First-principles data

[HSE06@PBE] beta-germanium nitride in P6_3/m: calculated band gap = 3.13 eV
[DFT-PBEsol] GeSb2Te4, sheet, -2% biaxial strain in its plane (remark: doubtful): electron affinity = 3.85 eV
[DFT-PBE] AlB2-type tantalum diboride in P6/mmm, +3.38% shear deformation between [11-20] and [1-100]: mean distance to the nearest neighbour = 1.983 Å, shortest distance from Ta to its first shell of neighbours = 2.426 Å, longest distance from Ta to its first shell of neighbours = 2.461 Å
[DFT-PBEsol] La2CoCuSb4 in P-4m2, +1.5% equibiaxial strain in (001): lattice constant a = 4.451 Å, lattice constant c = 9.754 Å, density = 7.626 g/cm³, mean distance to the nearest neighbour = 2.885 Å, shortest distance from La to its first shell of neighbours = 3.227 Å, longest distance from La to its first shell of neighbours = 3.647 Å
[PET-OMAD-S (machine-learned potential)] Ga7N6As in R3m (remark: without LO-TO splitting): highest zone-center phonon frequency = 683 cm⁻¹
[DFT-PBEsol] Ta8C5 in R-3m: density of states within about 0.4 eV of the Fermi level = 0.429 states/eV per atom
[DFT-PBE] Ti5Al2C3 in R-3m, -3% biaxial strain in the (0001) plane: volume = 12.7 Å³ per atom
[DFT-PBE] Pb2TiZrO6 in I4mm: formation energy = -2.39 eV per atom
[DFT-r2SCAN] cubic SZO in Pm-3m (remark: without LO-TO splitting): highest zone-center phonon frequency = 566 cm⁻¹
[MACE-MPA-0 (machine-learned potential)] BaSrNb2O6 in P4/mmm: elastic constant C44 = 54.16 GPa, Poisson's ratio (Hill average) = 0.306, longitudinal speed of sound in a polycrystal = 6.554 km/s, transverse speed of sound in a polycrystal = 3.465 km/s, elastic Debye temperature = 479.3 K
[DFT-PBEsol] InSe (indium monoselenide), freestanding sheet: calculated smallest direct gap = 1.772 eV
[revPBE] Re3Co3Pt2 in P-6m2: density of states within about 0.2 eV of the Fermi level = 0.972 states/eV per atom, spin polarisation near the Fermi level = -13.62 %, largest spin moment on one atom = 1.036 μB
[optB88-vdW] TiHfCN in P4/mmm (remark: without LO-TO splitting): highest zone-center phonon frequency = 593 cm⁻¹
[optB88-vdW] Ta5Ti2C6Si in R3m (remark: doubtful: it includes the strain energy of another functional's geometry): formation energy = -0.70 eV per atom
[PBE+U] KCoZr2F11 in C2/m: formation energy = -3.64 eV per atom
[DFT-r2SCAN] ZrTiO4 (zirconium titanate) in P2/c, -1% equibiaxial strain in (010): mean electron effective mass = 0.75 electron masses
[PBE+D3(BJ)] HfSnS2Se2 in Pm, at a pressure of 3 GPa: lattice constant a = 5.655 Å, lattice constant b = 3.655 Å, lattice constant c = 6.418 Å, density = 6.502 g/cm³, mean distance to the nearest neighbour = 2.573 Å, shortest distance from Se to its first shell of neighbours = 2.662 Å
[PBE+D3(BJ)] Ga3NAs2 in I-4m2 (remark: without LO-TO splitting): highest zone-center phonon frequency = 439 cm⁻¹
[DFT-PBE] TaNb2C3 in Immm: longest distance from Ta to its first shell of neighbours = 2.238 Å
[GFN1-xTB (tight binding)] Ga5AlP4As2 in Cm: elastic Debye temperature = 351.5 K
[WC] IrCoAgAl in F-43m: net magnetic moment = 0.31 μB per atom
[DFT-PBE] Y3NiGe2 in Pnma: formation energy = -0.82 eV per atom
[DFT-PBE] MnCoP in Pnma, -1.5% biaxial strain in the (001) plane (remark: doubtful): energy relative to the unstrained cell = 5.909 meV/atom
[DFT-PBEsol] cubic silver tantalate: density = 9.041 g/cm³, mean distance to the nearest neighbour = 2.141 Å, lattice constant a = 3.955 Å, mean distance from the Ta site to its 6 nearest neighbours = 1.977 Å [expt.: AgTaO3 (perovskite type): density = 9.244 g/cm³ (X-ray cell volume)]
[MACE-MPA-0+D3(BJ) (machine-learned potential)] AsSb3SeTe5 in Cm: formation energy = -0.07 eV per atom
[DFT (LDA)] RbPbBr3 (rubidium lead bromide) in Pm-3m, at a pressure of 2 GPa: volume = 35.5 Å³ per atom
[AM05] PdReSe2Te2 in Pm (remark: doubtful: it includes the strain energy of another functional's geometry): formation energy = -0.03 eV per atom
[DFT-PBE] InGa2AlO6 in R3, R3 site ordering, fraction of unlike pairs = 77%: energy relative to the R3 order with 54% unlike pairs = 10.05 meV/atom
[PET-OMAD-S (machine-learned potential)] cinnabar mercury telluride (remark: without LO-TO splitting): highest zone-center phonon frequency = 169 cm⁻¹ [expt.: HgTe (zinc blende, F-43m): highest zone-centre phonon = 116 cm⁻¹ (film, 1.5 K, resonant Raman scattering)]
[rigid-ion Morse (force field)] ZnNiFe4O8 in R3m: volume = 10.1 Å³ per atom
[optB88-vdW] zinc-blende SnGe, at a pressure of 4 GPa: density of states within about 0.2 eV of the Fermi level = 0.036 states/eV per atom
[MACE-MPA-0 (machine-learned potential)] B1 scandium nitride: volume = 11.5 Å³ per atom [expt.: volume = 11.39 Å³/atom (diffraction)]